Simulation summary

- Sr3La2Al2O7(O2)2 (space group C2/c, monoclinic): r²SCAN bulk modulus 134 GPa
- Cs2CdSnTe4 (space group C2/c): r²SCAN+rVV10 bulk modulus 17 GPa
- Ti2Fe4GaAs (space group P4/mmm, tetragonal): r²SCAN bulk modulus 226 GPa
- BaS2 (space group C2/c, monoclinic): r²SCAN bulk modulus 38 GPa
- WFeGe (space group F-43m, cubic): r²SCAN+rVV10 bulk modulus 240 GPa
- Be2GeO4 (space group R-3, rhombohedral): r²SCAN bulk modulus 175 GPa
- Rb2BaSnTe4 (space group P2_1/c, monoclinic): r²SCAN+rVV10 bulk modulus 17 GPa
- BiBeSiBO6 (space group Pca2_1, orthorhombic): r²SCAN bulk modulus 32 GPa
- CaY3Se4 (space group Pm-3m): r²SCAN bulk modulus 76 GPa
- SiC3 (space group C2/m): r²SCAN bulk modulus 87 GPa
- SiNOF5 (space group P1): r²SCAN+rVV10 bulk modulus 18 GPa
- ZnS (space group Pnma, orthorhombic): r²SCAN+D4 bulk modulus 37 GPa [experiment: ZnS (zincblende, F-43m): bulk modulus 76.9 GPa (experimental value quoted from literature)]
- Sc4HfP5 (space group P6_3/mmc, hexagonal): r²SCAN bulk modulus 111 GPa
- Ag2CuPO4 (space group P1, triclinic): r²SCAN+rVV10 bulk modulus 86 GPa
- BiSiBO5 (space group P31): r²SCAN bulk modulus 136 GPa
- ZnCoS2 (space group R3m, rhombohedral): r²SCAN+rVV10 bulk modulus 79 GPa